[DFT (PBEsol)] ScSe (P-6m2, hexagonal): bulk modulus B = 90 GPa
[HSE06 hybrid DFT] SnGe3C2 (P3m1), at 7.5 GPa: lowest optical phonon frequency at Γ (imaginary shown as negative) = 56.74 cm⁻¹
[r2SCAN meta-GGA] Ba3Sc2ZrS5O4 (P1, triclinic): mean atomic volume = 20.7 Å3/atom
[HSE06+BSE] zinc blende MgSe, at 0.5 GPa: refractive index at 589 nm including excitonic effects = 2.444; vs expt.: MgSe (phase not stated) at ambient pressure: refractive index 2.44 (at 589 nm)
[M06-SX] GaBP2 (P3m1, trigonal), +1% uniaxial deformation along [1-100]: computed band gap Eg = 1.03 eV
[DFT-LDA] Li3ClIBr (Cc, monoclinic) (remark: doubtful): direction-averaged hole mass mh (harmonic mean) = 1.394 m₀
[MACE-MPA-0 (machine-learned potential)] Zn2Ga2O5 (R3m, rhombohedral), +3% equibiaxial strain in (10-10): total energy per atom referenced to zero strain = 11.97 meV per atom, mean in-plane stress σ∥ (positive = tensile) = 5.545 GPa
[DFT (PBEsol)] BaMgAu (P4/nmm, tetragonal): electronic density of states near the Fermi level (within about 0.2 eV) = 0.728 states/eV per atom, Voigt–Reuss–Hill shear modulus = 10.82 GPa, Young's modulus E in the Hill approximation = 28.46 GPa, C11 = 53.00 GPa, C12 = 25.89 GPa, C13 = 22.06 GPa
[HSE06 hybrid DFT] KBiTi2O6 (P4mm): computed lowest direct band-gap energy E_dir = 4.093 eV; vs expt.: K0.5Bi0.5TiO3 (alloy, P4mm): optical gap 3.01 eV (ceramic, direct-gap Tauc plot, UV-visible Tauc plot)
[r2SCAN meta-GGA] Ti2W2C3 (Imm2, orthorhombic): formation energy per atom = -0.53 eV per atom
[DFT (PBEsol)] Ga3AlPN3 (Pm, monoclinic): bulk modulus B = 149 GPa
[PBE0] chalcopyrite CdGeP2 (I-42d, tetragonal), -1% equibiaxial strain in (001) (remark: without LO-TO splitting): highest-frequency Γ mode without LO–TO splitting = 400 cm⁻¹
[HISS] MgHf3P4 (Pm-3m): electronic density of states near the Fermi level (within about 0.2 eV) = 0.219 states/eV per atom
[r²SCAN+D3(BJ)] 1T-NbS2: unit cell dimension a = 3.370 Å, length of lattice vector c = 5.881 Å, ρ = 4.507 g cm⁻³, average nearest-neighbor distance = 2.473 Å, average distance from Nb to its 6 nearest neighbors = 2.473 Å; vs expt.: NbS2 (P-3m1): a = 3.42, c = 5.938 Å (film, 293 K, synchrotron powder XRD); NbS2 (phase not stated): density 4.4 g/cm³
[HSE06 hybrid DFT] Sn2In2Te5 (P-3m1): computed band gap Eg = 0.00 eV
[r2SCAN meta-GGA] MgZnS2 (P3m1, trigonal), at 8 GPa: mean atomic volume = 19.1 Å3/atom
[AM05] Si3Ge7 (R3m, rhombohedral), under biaxial strain of +2% in the (0001) plane, other dimensions fixed: total energy per atom referenced to zero strain = 10.04 meV per atom, mean in-plane stress σ∥ (positive = tensile) = 3.470 GPa
[WC] CsSiS3 (P-1, triclinic), +1.5% uniaxial deformation along [100]: computed lowest direct band-gap energy E_dir = 2.447 eV
[PET-OMAD-S (machine-learned potential)] Ti3VC2As2 (P3m1, trigonal): C44 = 158.9 GPa, Voigt-Reuss-Hill Poisson ratio ν_VRH = 0.257, polycrystalline P-wave velocity = 7.133 km/s, shear sound speed (polycrystalline) = 4.082 km/s, elastic-constant Debye temperature TD = 581.2 K
[GW (G0W0@HSE06)] Ba3Sc2Cu2O5S2 (I4/mmm, tetragonal), -2.25% [001] uniaxial strain, lateral dimensions fixed: computed band gap Eg = 3.26 eV; vs expt.: unstrained Ba3Sc2Cu2O5S2 (I4/mmm): band gap 3.27 eV (powder, diffuse reflectance)
[HSE06 hybrid DFT] Sr2OS (R-3m, rhombohedral), with the lattice vectors of Ba2OS: average nearest-neighbor distance = 2.927 Å, mean distance d_avg of the 6 nearest atoms from the Sr site = 2.982 Å
[vdW-DF3-opt2] La2Rh (R-3m, rhombohedral): mean atomic volume = 30.6 Å3/atom
[r2SCAN meta-GGA] SrCa3S4 (P4/mmm, tetragonal): unit cell dimension a = 4.105 Å, length of lattice vector c = 11.58 Å, ρ = 2.860 g cm⁻³, average nearest-neighbor distance = 2.850 Å
[DFT (PBEsol)] Ga5P2As2Sb (R3m, rhombohedral), +1% equibiaxial strain in (10-10): total energy per atom referenced to zero strain = 1.770 meV per atom, mean in-plane stress σ∥ (positive = tensile) = 1.318 GPa